Calculated properties

compound	symmetry	system	functional	volume [Å³/atom]	observed
P-Ti3AlC	-	-	r²SCAN	14.5	-
Y2OS2	P4/nmm, no. 129	-	HSE06+D3(BJ)	19.8	Y2OS2 (P21/c): volume 19.20 Å³/atom (293 K, diffraction)
Cr8Pt	I4/mmm	-	SevenNet-l3i5 (machine-learned potential)	12.1	-
TiRhCu2	I4/mmm, no. 139	-1.5% uniaxial strain along [100]	BLYP	14.0	-
In2ScB2N5	Cm, no. 8	-	r²SCAN	10.7	-
Pt4AgPdGe2	Cm, no. 8	-	PET-OMAD-S (machine-learned potential)	15.2	-
ordered Sn0.0625Ge0.75Si0.1875	Pm, no. 6	-	GFN1-xTB (tight binding)	24.3	-
C10Cl8	P21/c, no. 14	-	r2SCAN+D4	18.2	volume 17.53 Å³/atom (100 K, diffraction)
NaLiPb2S3	Cm	-	GGA-PBEsol	25.5	-
Ta5CuAl4	P4/mmm, no. 123	-	SevenNet-l3i5 (machine-learned potential)	16.4	-
K2NaTa3O9	P-3m1, no. 164	-2.4% biaxial strain in the (0001) plane	MACE-MPA-0 (machine-learned potential)	12.6	-
PtSn4-type IrSn4	-	-2% uniaxial strain along [001]	GGA-PBEsol	22.5	unstrained IrSn4 (I41/acd): volume 22.66 Å³/atom (diffraction)